Calculated properties

* (010)-oriented barytocalcite BaCaC₂O₆ surface, 10.4 Å thick layer: PBEsol valence band maximum below the vacuum level 6.11 eV
* Ti-Co-Zn compound Ti₄CoZn₃ [P4/mmm, No. 123], (110) facet, 8.5 Å thick layer: PBEsol mean nearest-neighbour (NN) spacing 2.576 Å, film thickness measured between the outermost atomic centers 6.545 Å, shortest interatomic distance 2.345 Å
* Pd6Au5Ag [P2/m], (001) surface, 20.6 Å film: PBEsol surface energy 1.32 J m⁻²
* Fe-Co-Al compound Fe₂Co₂Al₇ [C2/m, No. 12]: HSE06 calculated band gap 0.00 eV
* (110)-oriented rock salt indium(III) arsenide surface [Fm3̄m, No. 225], 12.0 Å thick layer: vdW-DF-cx calculated band gap 0.00 eV; vs experiment: bulk InAs (zincblende, F-43m): band gap 0.36 eV (300 K, direct)
* gallium aluminum arsenide Ga₄AlAs₅ [I4̄m2, No. 119], neutral gallium antisite on the aluminum site, vs. pure elements, 50 atoms/cell: SG4 (remark: doubtful: it includes the strain energy of another functional's geometry) ΔEf 0.15 eV
* Ca₆Cu₆AsP₃Sb₂ [P6̄, No. 174]: PET-OMAD-S (machine-learned potential) modulus of rigidity (Hill average) 46.90 GPa, Hill-averaged Young's modulus 116.1 GPa, frequency of the highest optical mode at Γ in the computed cell 310.5 cm^-1, mixing energy relative to Ca₃Cu₃As₂Sb and Ca₃Cu₃P₂Sb in the P6̄2m structure 0.001 meV/atom, VRH Poisson's ratio 0.237, isotropic aggregate VP 5.128 km s⁻¹
* TaW6Mo [Cmmm], Cr substituting for Mo, 1 in 4: r2SCAN+rVV10 ΔE_sub 0.76 eV
* gallium tin telluride Ga₂SnTe [I4̄2d, No. 122], (110) facet, 6.5 Å thick layer: PBEsol calculated band gap 0.00 eV
* (010)-oriented Ag₂CdSiSeTe₃ surface [Cm, No. 8], 17.5 Å thick layer: r2SCAN+D3(BJ) valence band maximum below the vacuum level 5.40 eV
* V3Rh7, (100) film, about 13 Å thick ({110} on the underlying cubic axes), with Au for the outermost Rh: r²SCAN work function φ 4.36 eV
* tantalum tungsten carbide Ta₂W₃C₅ [P6̄m2, No. 187], niobium substitutional on tantalum, 12.5% Nb substitution: r2SCAN-L DOS within ~0.4 eV of EF 0.435 states/eV per atom
* Ru-Rh-Co-Al compound Ru₂RhCoAl₄ [R3m, No. 160]: PBEsol volume 12.7 Å^3/atom
* Pu2Pt [Pnma], (001) surface, 13.8 Å film: PBEsol DOS within ~0.2 eV of EF 4.178 states/eV per atom, spin polarisation of the electronic states near the Fermi level 88.10 %, largest on-site spin moment 5.190 μ_B
* cubic perovskite BaMoO3 [Pm-3m], Te substituting for Mo, 1 in 8: r2SCAN+SOC DOS within ~0.4 eV of EF 0.374 states/eV per atom
* copper zinc silicon selenide [Pmn2₁, No. 31], cadmium substitutional on zinc, 12.5% Cd substitution: PBEsol calculated maximum bandgap in the neighbourhood of the Fermi energy 0.467 eV, calculated ε(lowest unoccupied) − ε(highest occupied) 0.467 eV; vs experiment: undoped Cu2ZnSiSe4 (wurtz-stannite, Pmn21): band gap 2.2 eV (300 K, indirect)
* scandium indium bismuth nitride Sc₄InBiN₂ [P6̄m2, No. 187], neutral indium-site vacancy, 32-atom supercell: r²SCAN mean radial shift ⟨Δr⟩ of the defect's first neighbours (negative if inward) 0.001 Å, maximum host-atom displacement 0.056 Å
* Cu-Au compound CuAu₃ [P6₃/mmc, No. 194]: PET-MAD-S 1.6 (machine-learned potential) volume 16.3 Å^3/atom; vs experiment: CuAu3 (Pm-3m): volume 15.58 Å³/atom (diffraction)
* indium aluminum phosphide In₃Al₂P₅ [Cm, No. 8], neutral indium-site vacancy (site 2 of 3), 30-atom supercell: PBEsol (remark: doubtful: the moment doesn't fit the electron count, so bands are partly filled on this k-mesh) total magnetization of the cell 1.474 μ_B, largest on-site spin moment 0.334 μ_B
* AgHS [C2/m, No. 12], neutral hydrogen-site vacancy, 24-atom supercell: r²SCAN mean radial shift ⟨Δr⟩ of the defect's first neighbours (negative if inward) 0.229 Å, maximum host-atom displacement 0.233 Å
* Cu₃AgZn₂Si₂Te₈ [C2, No. 5]: PBEsol average nearest-neighbor distance around Cu (CN = 4) 2.536 Å, average nearest-neighbor distance around Ag (CN = 4) 2.686 Å
* KVHFCl2 [Pmmm]: PBEsol magnetic moment 0.33 μB/atom
* Nb-Pd compound NbPd₄ [I4/m, No. 87]: LDA (remark: doubtful: it includes the strain energy of another functional's geometry) formation enthalpy -0.36 eV/atom
* palladium silicide Pd₅Si [Cmcm, No. 63], lead substitutional on silicon, site fraction 1/6: MACE-MPA-0 (machine-learned potential) ΔE_sub 2.35 eV
* Ti-Mn-Ir compound Ti₅MnIr₆ [Immm, No. 71], neutral manganese antisite on the iridium site (13-fold site), 24-atom supercell: PBEsol mean radial shift ⟨Δr⟩ of the defect's first neighbours (negative if inward) -0.037 Å, maximum host-atom displacement 0.091 Å
* gadolinia, (112̄0)-oriented film, t ≈ 7 Å, outermost Gd atoms replaced with Ga: HSE06 calculated band gap 3.15 eV
* PbAtI [Cm]: r²SCAN (remark: doubtful: it includes the strain energy of another functional's geometry) formation enthalpy -0.91 eV/atom
* Cr-Rh compound CrRh [Cmmm, No. 65], (100) facet, 5.7 Å thick layer: vdW-DF-C09 (remark: doubtful: it includes the strain energy of another functional's geometry) surface energy 3.40 J m⁻²
* Sr-Ir-Zn compound Sr₂IrZn [R3m, No. 160], (112̄0) facet, 19.5 Å thick layer: HSE06 DOS within ~0.2 eV of EF 0.532 states/eV per atom
* tantalum cobalt silicide TaCoSi [Pnma, No. 62], neutral cobalt antisite on the silicon site, vs. pure elements, 24 atoms/cell: PET-OMat-S (machine-learned potential) ΔEf 1.89 eV
* Mg-Pd-Sn compound Mg₂PdSn₂ [I4₁/amd, No. 141], (001) facet, 9.8 Å thick layer: sX-LDA calculated band gap 0.00 eV
* Li2Cd2Ti [P4/m]: LDA (VWN) magnetic moment 0.24 μB/atom